Calculated properties

We ran DFT-r2SCAN on Ba1 Hf2 O6 Pb1 (P4/mmm, no. 123) and found that its m_e* is 0.68 mₑ.

We ran DFT (LDA) on Hf2Zr3N5 (I4/mmm) (remark: doubtful) and found that its DOS within ~0.2 eV of E_F is 0.300 states/eV per atom.

When Ge1 Ru3 (Pm-3m, no. 221) is calculated with DFT-PBEsol, the K_0 is 275 GPa.

When CoNi2Cu (R3m) is calculated with DFT-PBEsol, the magnetic moment per atom is 0.7 μB/atom.

We ran DFT-PBEsol on hexagonal Ni2In (P63/mmc) and found that its DOS within ~0.2 eV of E_F is 0.668 states/eV per atom.

When C1 Hf1 N1 Zr1 (Cm, no. 8) (under uniaxial strain of +1.6% in the [100] direction) is calculated with DFT (LDA), the maximum distance from C to its first-shell neighbors is 2.293 Å and the average strain perpendicular to the loading direction is -0.366 %.

When Co2 Ni5 (Immm, no. 71) (under uniaxial strain of +2% in the [100] direction) is calculated with MEAM (force field), the V/N is 11 A^3/atom.

We ran MACE-MPA-0+D3(BJ) (machine-learned potential) on Ba1 O2 S1 Ti1 (Pmm2, no. 25) (-1.6% (010) biaxial strain) and found that its strain energy per atom is 5.243 meV atom⁻¹ and its average in-plane stress (tensile positive) is -3.121 GPa.

When beta-quartz GeO2 (P6222, no. 180) is calculated with WC, the m_e* is 0.38 mₑ.

When CuO (P63/mmc) is calculated with r²SCAN+rVV10 (remark: doubtful), the DOS within ~0.4 eV of E_F is 0.850 states/eV per atom.

We ran PBE+D3(BJ) on F2 Hg1 (Fm-3m, no. 225) (at 2.5 GPa) (remark: without LO-TO splitting) and found that its highest optical phonon frequency at Γ is 247 cm^-1.

When hcp Fe (P63/mmc, no. 194) (+2.25% biaxial strain in (10-10), no Poisson relaxation) is calculated with DFT-PBEsol (remark: doubtful), the calculated band-gap energy is 0.0 eV. In experiments on unstrained Fe (Im-3m), the band gap is 0 eV (a metal, no gap).

When Ca4 O7 V2 (Cmce, no. 64) is calculated with DFT-r2SCAN, the magnetic moment per atom is 0.0 μB/atom.

We ran DFT-PBEsol on Ca1 K1 Nb1 O6 Pb1 (F-43m, no. 216) and found that its theoretical density is 5.762 g cm⁻³, its mean nearest-neighbor separation is 2.165 Å, its cell parameter a is 8.183 Å and its average distance from the Pb site to its 6 nearest neighbors is 2.130 Å.

When Cd1 Mg1 S1 Se1 (P3m1, no. 156) is calculated with DFT-PBE, the lowest zone-center optical phonon frequency (negative if imaginary) is 58.34 cm^-1, the mean clamped-ion dielectric constant is 5.438 and the zero-frequency electronic refractive index (directional average) is 2.332.

We ran PET-OMat-S (machine-learned potential) on Ni2 Pd1 Si8 Ti1 (Cmmm, no. 65) and found that its lowest zone-center optical phonon frequency (negative if imaginary) is -82.28 cm^-1.

We ran DFT (LDA) on Co1 Ni1 Si4 (R-3m, no. 166) (under uniaxial strain of -0.75% in the [0001] direction) and found that its DOS within ~0.2 eV of E_F is 0.174 states/eV per atom, its strain energy per atom is 0.739 meV atom⁻¹ and its axial stress under uniaxial loading (tensile positive) is -2.332 GPa.

We ran DFT-PBE on Si (Ia-3, no. 206) and found that its V/N is 19 A^3/atom. When it is measured, the volume is 18.26 Å³/atom (diffraction).

We ran DFT-PBE on O3-NaVO2 (remark: not the ground state) and found that its largest atomic spin magnetic moment is 1.484 μ_B. In the lab, NaVO2 (C2/m) shows an ordered moment of 0.98 μB (powder, for V).

When Ge1 Li2 Pb1 Se4 (I-4, no. 82) is calculated with DFT-PBEsol, the m_e* is 0.76 mₑ.

When Cd1 Mg1 S1 Te1 (R3m, no. 160) (+3% biaxial strain in (10-10), no Poisson relaxation) is calculated with PBE+D3(BJ), the calculated band-gap energy is 0.5 eV.

We ran DFT (LDA) on Al4 As1 P3 (Pmm2, no. 25) and found that its lowest zone-center optical phonon frequency (negative if imaginary) is 96.93 cm^-1, its mean clamped-ion dielectric constant is 8.605 and its zero-frequency electronic refractive index (directional average) is 2.933.

When Ir1 Mg3 (P63/mmc, no. 194) is calculated with DFT-r2SCAN, the cell parameter a is 4.544 Å, the unit cell dimension c is 8.204 Å, the theoretical density is 6.003 g cm⁻³ and the mean nearest-neighbor separation is 2.657 Å. Experiment gives Ir1 Mg3 (P63/mmc) a = 4.549, c = 8.229 Å (diffraction).

We ran DFT-PBEsol on cubic BaTiO3 and found that its lowest zone-center optical phonon frequency (negative if imaginary) is -200.7 cm^-1, its mean clamped-ion dielectric constant is 6.818, its zero-frequency electronic refractive index (directional average) is 2.611 and its birefringence n_∥ − n_⊥ relative to the optic axis is 0.000. As measured, BaTiO3 (Pm-3m) has a refractive index of 2.4 (cubic perovskite, single crystal, paraelectric phase). As measured, BaTiO3 (P4mm) has an electronic permittivity of 5.8 (square of refractive index) and a size of the birefringence of 0.064 (single crystal, at 600 nm).